r2SCAN+U run on Ba8Sr2Mg2Ga2OsTa2W3O30 (space group Immm) finished: static k value = 31.6
Boltzmann equation in PET-MAD, on a structure that the potential relaxed and DFT didn't run on CsCuO (space group No. 63), temperature: 300 finished: average lattice thermal conductivity at 300 K from the Boltzmann transport equation with a machine-learned potential = 1.10 W/(m·K), highest principal lattice thermal conductivity at 300 K from the Peierls–Boltzmann equation with a machine-learned force field = 1.97 W/(m·K), κL along the lowest-κ direction at 300 K (MLIP, BTE) = 0.55 W/(m·K), ratio of κL along the most conductive direction to that along the least conductive at 300 K (Boltzmann transport, ML interatomic potential) = 3.60, average lattice thermal conductivity without isotope scattering at 300 K from the Boltzmann transport equation with a machine-learned interatomic potential = 1.10 W/(m·K), MLIP-predicted mean relative line width of the phonon modes at 300 K from the Peierls-Boltzmann equation = 7.30 %
r2SCAN+rVV10 run on PbZrS3 (space group No. 62), temperature: 300 finished: lattice contribution to the c-axis thermal conductivity at 300 K from Boltzmann transport theory at the r2SCAN level = 1.32 W/(m·K)
r2SCAN+rVV10 run on ordered Cd0.5Zn0.5As (space group No. 29) finished: calculated density = 6.38 g/cm³, energy above the convex hull of competing phases = 32 meV per atom, cohesive energy = 2.43 eV per atom
HSE06 run on Ga3AlO6 (space group R-3), carriers: electrons finished: HSE06 electron effective mass along the lightest direction = 0.30 mₑ, HSE06 conduction-band effective mass in the heavy-mass direction = 0.31 mₑ, assured HSE06 electron DOS effective mass = 0.30 mₑ, Nv*K* (electrons, HSE06) = 1, assured HSE06 conduction-band complexity factor = 1, minimum same-k energy spacing from the lowest conduction band to the next near the conduction band minimum in HSE06 = 2.55 eV
HSE06 run on chalcopyrite CdGeAs2 (space group I-42d) finished: computed Eg (direct) = 0.44 eV, computed band gap including spin-orbit coupling = 0.38 eV; vs experimental value: band gap 0.57 eV, band gap 0.53 eV (0 K)
r2SCAN run on GdAu3O6(13-41) slab (space group No. 148) (remark: may be polar) finished: surface energy = 1.14 J/m2
r2SCAN run on hafnium carbodiimide (space group No. 14) finished: electronic contribution to the dielectric constant from r2SCAN = 5.18
r2SCAN run on cubic perovskite barium metasilicate(110) slab finished: ionization energy = 5.24 eV
PBEsol run on AlTi2O4 (space group No. 227) finished: cell volume per atom = 10.1 Å³/atom
DD-RSH-CAM with spin-orbit coupling run on GeSiAs2 (space group P2/m) finished: computed Eg = 2.36 eV
HSE06 run on NiGaO3 (space group No. 2) finished: phonon mean free path at 50% cumulative lattice thermal conductivity at 300 K (BTE, HSE06) = 53.3 nm, relative contribution of four-phonon processes to the scattering of heat-carrying modes at 300 K, from the Boltzmann transport equation with HSE06 = 4.0 %
r2SCAN run on K2Na5F (space group No. 164) finished: cell volume per atom = 36.3 Å³/atom
G0W0 from r2SCAN (with r2SCAN's spin-orbit coupling added) run on 2H-MoSe2 (space group P63/mmc) finished: computed direct QP gap (G₀W₀+SOC) = 1.71 eV, computed difference between the direct and fundamental band gaps (G0W0+SOC) = 0.44 eV
r2SCAN+U run on Rb6Ni5O9(O2) (space group No. 2) finished: incompressibility = 26 GPa
HSE06+D3 run on CdAl2Te4 (space group No. 166) finished: computed Eg (direct) = 1.30 eV, calculated density = 5.35 g/cm³, energy above the convex hull of competing phases = 97 meV per atom; vs experimental value: CdAl2Te4 (defect chalcopyrite (uncertain), I-4): density 5.1 g/cm³
r2SCAN run on delafossite CuCoO2 (space group R-3m), temperature: 300 finished: lattice contribution to the c-axis thermal conductivity at 300 K from Boltzmann transport theory at the r2SCAN level = 111.13 W/(m·K), r2SCAN gain in phonon thermal conductivity at 300 K with all elements monoisotopic = 2.3 %
r2SCAN run on Mo2Zn3Ga (space group No. 194) finished: ΔHf = -0.05 eV per atom
r2SCAN run on In2ThO4 (space group No. 123) finished: calculated density = 7.39 g/cm³, energy above the convex hull of competing phases = 73 meV per atom, cohesive energy = 5.77 eV per atom
r2SCAN run on Ag3Ge2Si3P6 (space group No. 217) finished: magnetic moment per atom = 0.00 Bohr magnetons per atom
r2SCAN+rVV10 run on zinc-blende MgSe (space group F-43m) finished: ΔHf = -1.45 eV per atom; vs experimental value: MgSe (NaCl type (B1), Fm-3m): formation enthalpy -272 kJ/mol, or -1.41 eV/atom (298 K)
PBEsol, from the optical spectrum run on K6AlO3 (space group No. 2), wavelength: 633, thickness: 10 finished: intraband plasma energy ħω_p = 2.04 eV
r2SCAN, with independent particles run on ordered Ga0.5Al0.5Bi (space group No. 115) finished: extinction coefficient k of the film at 365 nm = 2.86, film n at 365 nm = 3.97
r2SCAN+rVV10 run on CsGa5Te8 (space group No. 119), temperature: 300 finished: lattice contribution to the c-axis thermal conductivity at 300 K from Boltzmann transport theory at the r2SCAN level = 1.76 W/(m·K)